Formula	Symmetry	Case	Theory	Remark	Result	measured
ordered MoS1.5Se0.5	-	two-dimensional structure, strained -1.2% along both in-plane axes	DFT (r2SCAN)	-	mean distance to the nearest neighbour 2.416 Å; height between the outermost atoms 3.285 Å; shortest distance from Se to its first shell of neighbours 2.520 Å; longest distance from Se to its first shell of neighbours 2.524 Å	-
NaCuO	I4/mmm	-	DFT (PBE)	-	lattice constant a 8.903 Å; lattice constant c 4.746 Å; density 3.621 g/cm³; mean distance to the nearest neighbour 2.031 Å; shortest distance from O to its first shell of neighbours 1.851 Å; longest distance from O to its first shell of neighbours 1.851 Å	a = 8.861, c = 4.666 Å (diffraction)
cubic Pr2NiTiO6	Fm-3m	at a pressure of 4 GPa	DFT (PBEsol)	-	magnetic moment 0.4 μB/atom	-
monoclinic Pt2AuAg	P2/m	under +5.4% shear between [010] and [001]	DFT-LDA	-	density of states within about 0.2 eV of the Fermi level 0.480 states/eV per atom; energy relative to the unstrained cell 7.461 meV/atom; shear stress 2.870 GPa	-
tetragonal PbZnTe2	I4/mcm	-	DFT-LDA	-	volume 27 Å³/atom	-
trigonal BAl5N5P	P3m1	uniaxial strain ∥ [0001]: +1.6%	DFT-LDA	-	hole mass (harmonic mean over directions) 0.396 m_e; energy relative to the unstrained cell 2.777 meV/atom; uniaxial stress, positive in tension 5.683 GPa	-
trigonal TaMo2CrN4	P3m1	-	DFT (PBEsol)	doubtful	volume 10 Å³/atom	-
KNbS3	R3m	-	MACE-MPA-0+D3(BJ) (machine-learned potential)	-	elastic constant C11 77.47 GPa; elastic constant C12 47.37 GPa; elastic constant C13 34.70 GPa; elastic constant C33 75.95 GPa; elastic constant C44 -0.82 GPa	-
tetragonal Cu8O3S	P-42m	[110] axis strained by +2%, remaining dimensions unchanged	DFT (PBEsol)	doubtful	energy relative to the unstrained cell 1.673 meV/atom	-
monoclinic ordered Ni2In1.5Al1.5	P2/m	uniaxial strain ∥ [100]: -2.4%	DFT (PBE)	-	longest distance from Ni to its first shell of neighbours 2.810 Å; mean transverse strain 0.689 %	-
monoclinic TiGeSiO6	P2	(001) biaxial strain, ε = -3%	hybrid DFT (HSE06)	-	calculated band gap 6.1 eV	-
rhombohedral PbZnSeTe	R3m	-	MACE-MPA-0 (machine-learned potential)	without LO-TO splitting	highest zone-center phonon 167 cm-1	-
trigonal YGaN2	P3m1	(0001) biaxial strain, ε = -2.4%	DFT (PBEsol)	without LO-TO splitting	highest zone-center phonon 651 cm-1	-
dyscrasite (Ag3Sb)	Pmm2	-	DFT (PBEsol)	without LO-TO splitting	highest zone-center phonon 155 cm-1	-
rhombohedral ordered MgS0.6Se0.4	R3m	-	PET-OMat-S (machine-learned potential)	-	volume 25 Å³/atom	-
rhombohedral ordered Ge0.125Si0.875	R3m	-	GFN1-xTB (tight binding)	-	calculated smallest direct gap 1.102 eV	-
NiAs-type MoN	P63/mmc	-	DFT (r2SCAN)	-	density of states within about 0.2 eV of the Fermi level 0.438 states/eV per atom; mean Fermi velocity 7.350 10⁵ m/s	-
orthorhombic HfTa4C5	Immm	uniaxial strain ∥ [001]: -1%	MACE-MPA-0 (machine-learned potential)	-	energy relative to the unstrained cell 1.931 meV/atom; uniaxial stress, positive in tension -5.465 GPa	-
trigonal BeCd3S2Se2	P3m1	-	HSE06@PBE	-	calculated band gap 1.8 eV	-
α-AlF3	-	-	DFT-LDA	doubtful: it includes the strain energy of another functional's geometry	energy relative to the Pm-3m structure -14.43 meV/atom	-
monoclinic SnSiGeAs4	P2	-	DFT-LDA	-	calculated band gap 0.0 eV	-
cubic Sn3Sb4	I-43d	at a pressure of 3 GPa	DFT-LDA	-	density of states within about 0.4 eV of the Fermi level 0.576 states/eV per atom	-
hexagonal ordered Hf0.5Zr0.5	P-6m2	-	DFT-LDA	without LO-TO splitting	highest zone-center phonon 145 cm-1	-
cubic Ag	Fm-3m	-	EAM (force field)	-	shear modulus (Hill average) 29.87 GPa; Young's modulus (Hill average) 81.79 GPa; elastic constant C11 124.8 GPa; elastic constant C12 93.83 GPa; elastic constant C44 46.28 GPa	shear modulus 28 GPa (single crystal), Young's modulus 76 GPa (fcc, 293 K), C11 124 GPa (single crystal, 300 K), C12 94 GPa (fcc, single crystal, 300 K), C44 46.1 GPa (single crystal)
orthorhombic Hf2Ni2GeSi	Pmn21	-	DFT (r2SCAN)	doubtful: it includes the strain energy of another functional's geometry	formation energy -0.8 eV/atom	-
rhombohedral RuNiGe4	R-3m	[11-20] axis strained by +2%, remaining dimensions unchanged	DFT (r2SCAN)	-	density of states within about 0.2 eV of the Fermi level 0.451 states/eV per atom	-
rhombohedral AsSb	R3m	-	DFT (PBEsol)	-	density 6.521 g/cm³; mean distance to the nearest neighbour 2.736 Å; lattice constant a 4.063 Å; lattice constant c 10.51 Å; mean distance from the As site to its 6 nearest neighbours 2.941 Å	a = 4.066, c = 10.889 Å (single crystal, 295 K, single-crystal X-ray diffraction); AsSb (allemontite, R-3m): density 6.15 g/cm³
tetragonal TlIn2P3	I-4m2	-	HSE03	-	calculated smallest direct gap 0.365 eV	-
HfTaNi6	P-6m2	+2% biaxial strain in the (11-20) plane	DFT (PBE)	-	density of states within about 0.2 eV of the Fermi level 0.465 states/eV per atom	-
AlB2-type TiB2	P6/mmm	-	BLYP	-	volume 9 Å³/atom	volume 8.55 Å³/atom (diffraction)
zinc-blende AlAs	-	-	GW (G0W0 from PBE)	-	calculated band gap 2.1 eV	band gap 2.15 eV (zincblende, 298 K)
cubic HgCoMn4O8	F-43m	-	PBE+U	-	magnetic moment 0.9 μB/atom	-